First-principles data

[DFT (r2SCAN)] Heusler SnCuRh₂ [Fm3̄m]: volume per atom = 14.6 Å3/atom; vs experimental value: volume = 14.51 Å³/atom (diffraction)
[DFT (r2SCAN)] GaCoRh₂ [Fm3̄m]: formation energy per atom = -0.37 eV/atom
[DFT-PBE] Li₁₃Si₃ [P2/m]: volume per atom = 15.3 Å3/atom
[G0W0@r²SCAN] InCdRb₃Cl₆ [R3̄c]: computed minimum direct gap minus fundamental gap from G0W0, excluding exciton binding = 0.07 eV
[r²SCAN+rVV10] RbI₃ (rubidium triiodide) [Pnma]: modulus of elasticity in shear = 5 GPa, E = 14 GPa
[DFT (r2SCAN)] UPSe [P4/nmm]: formation energy per atom = -1.31 eV/atom
[DFT-PBE] Rb2LiAlF6 [R-3m], no spin: formation energy per atom = -3.17 eV/atom
[r²SCAN+U] V₄Mn₂O₁₃ [C2/m]: crystal density = 3.71 g/cm^3, decomposition energy ΔE_d (compound minus competing phases) = 104 meV per atom